A sheet of BiSbSeTe2 was studied in LAK (remark: doubtful), where its VBM depth below vacuum equals 5.44 eV.
Within DFT (PBE), AgCuHgI4 (P222) (remark: doubtful) is found to have a conduction-band effective mass of 0.21 m0.
Fe5Co2Ni3 (P2/m, monoclinic) (+2% [010] uniaxial strain) was studied in DFT (PBEsol), where its longest center-to-vertex distance in the Co coordination polyhedron equals 2.531 Å and its avg. transverse strain ε_T equals -0.603 %.
TiPtS2Se2 (P3m1, trigonal) was studied in rev-vdW-DF2, where its mean atomic volume equals 20.9 Å³ per atom.
Within DFT (r2SCAN), AlInPAs (R3m, rhombohedral) is found to have a conduction-band effective mass of 0.11 m0.
Sr2ZrRuO6 (I4/m, tetragonal) (+0.8% [001] uniaxial strain) was studied in DFT (PBEsol), where its avg. transverse strain ε_T equals -0.215 %.
Within PBE+D3(BJ), AuHO (Aem2, orthorhombic) (remark: doubtful: the gap is so narrow that the bands may be inverted) is found to have a hole eff. mass (directional harmonic avg.) of 0.451 m0.
BaS (Pm-3m, cubic) was studied in DFT (PBE), where its mean atomic volume equals 28.7 Å³ per atom. Experimentally, BaS (Fm-3m) has a volume of 32.58 Å³/atom (diffraction).
Within DFT-LDA, CrCS (Pmn21) (-0.8% biaxial strain in the (001) plane) is found to have a DOS within ~0.2 eV of E_F of 0.633 states/eV per atom, a strain-induced change in total energy of 1.351 meV/atom and a direction-averaged in-plane stress σ_ip (positive for tension) of -2.528 GPa.
FeMnSbO6 (P4_2nm, tetragonal) was studied in PBE+U, where its largest local magnetic moment (spin contribution) equals 4.310 Bohr magnetons.
FeNiSi2 (P2_1, monoclinic) (+1% [100] uniaxial strain) was studied in DFT (PBE), where its strain-induced change in total energy equals 0.890 meV/atom and its stress along the uniaxial loading direction (positive for tension) equals 2.631 GPa.
Within DFT-LDA, Al3PAs2 (I-4m2) is found to have a bulk modulus of 79 GPa.
Within DFT (PBEsol), a free-standing 2D crystal of MoReS3Se (uniaxially strained by +1.5% along a shortest lattice vector) (remark: doubtful) is found to have a work function φ of 4.56 eV.
Within DFT (PBEsol), CaAgAs (P63/mmc) is found to have a mean atomic volume of 21.7 Å³ per atom. Experimentally, CaAgAs (P-62m) has a volume of 21.32 Å³/atom (diffraction).
PbZnSSe (P4/mmm, tetragonal) was studied in DFT (PBEsol) (remark: without LO-TO splitting), where its top zone-centre optical mode equals 184 cm-1.
Within DFT (PBE), cubic ScN is found to have an E_f of -1.92 eV per atom. Experiment gives ScN (Fm-3m) a formation enthalpy of -75 kcal/mol (298 K).
Ga6As3PSb2 (P1, triclinic) was studied in DFT (PBEsol) (remark: doubtful: the gap is so narrow that the bands may be inverted), where its conduction-band effective mass equals 0.02 m0.
Al3BN2As2 (Pmm2, orthorhombic) was studied in DFT (PBE), where its E_f equals -0.30 eV per atom.
YGaO3 (R32, rhombohedral) (at the lattice parameters of YAlO3) was studied in B3LYP, where its theoretical smallest direct gap equals 5.556 eV.
Within MACE-MPA-0+D3(BJ) (machine-learned potential), GeSi3O8 (P312, trigonal) is found to have a relative energy vs. P3 ordering of -0.288 meV/atom.
Within PBE+D3(BJ), Sb3AlB2P6 (P31m) is found to have a DOS within ~0.4 eV of E_F of 0.213 states/eV per atom.
Within DFT (PBE), Ta2O5 (Pmm2, orthorhombic) (ε_biax = +1% in the (001) plane) is found to have a length of lattice vector a of 3.905 Å, a lattice constant b of 7.490 Å, a c lattice constant of 6.195 Å, a volumetric mass density of 8.100 g cm⁻³, a mean NN distance of 1.956 Å and a smallest first-neighbour distance of tantalum of 1.929 Å. Experiment gives unstrained Ta2O5 (phase not stated) a density of 8.2 g/cm³ (printed as specific gravity).
Within DFT (PBE), Mg2CdZnO4 (P4/mmm, tetragonal) (ε_biax = -1% in the (110) plane) is found to have a strain-induced change in total energy of 1.908 meV/atom and a direction-averaged in-plane stress σ_ip (positive for tension) of -2.769 GPa.
InGaAl2N4 (R3m, rhombohedral) was studied in DFT (PBE), where its mean atomic volume equals 12.2 Å³ per atom.
A free-standing 2D crystal of HfSSe was studied in HSE06@PBE, where its theoretical smallest direct gap equals 2.573 eV.
RbFeMo2O8 (P-3m1, trigonal) (+3% [1-100] uniaxial strain) was studied in DFT-LDA, where its magnetic moment per atom equals 0.08 μB/atom.
Within revPBE, ReTe2 (P-3m1, trigonal) is found to have a theoretical band gap E_g of 0.00 eV.
Within revPBE+D3(BJ), Al4Se3S (P3m1) (+3% biaxial strain in the (0001) plane) is found to have a conduction-band effective mass of 0.68 m0.
Within DFT (PBEsol), a free-standing 2D crystal of VSn2S6 (biaxially strained in plane by -1%) is found to have a work function φ of 5.97 eV.
Within DFT (PBEsol), ZrHfSiN (R3m, rhombohedral) is found to have a DOS within ~0.2 eV of E_F of 0.446 states/eV per atom and a mean Fermi velocity ⟨v_F⟩ of 5.846 10⁵ m/s.
KHgCl3 (Pm-3m) (at 1 GPa) was studied in DFT (PBE), where its DOS within ~0.2 eV of E_F equals 0.077 states/eV per atom.
Zn6Se5Te (P3m1, trigonal) was studied in SevenNet-0 (machine-learned potential), where its E_f equals -0.67 eV per atom.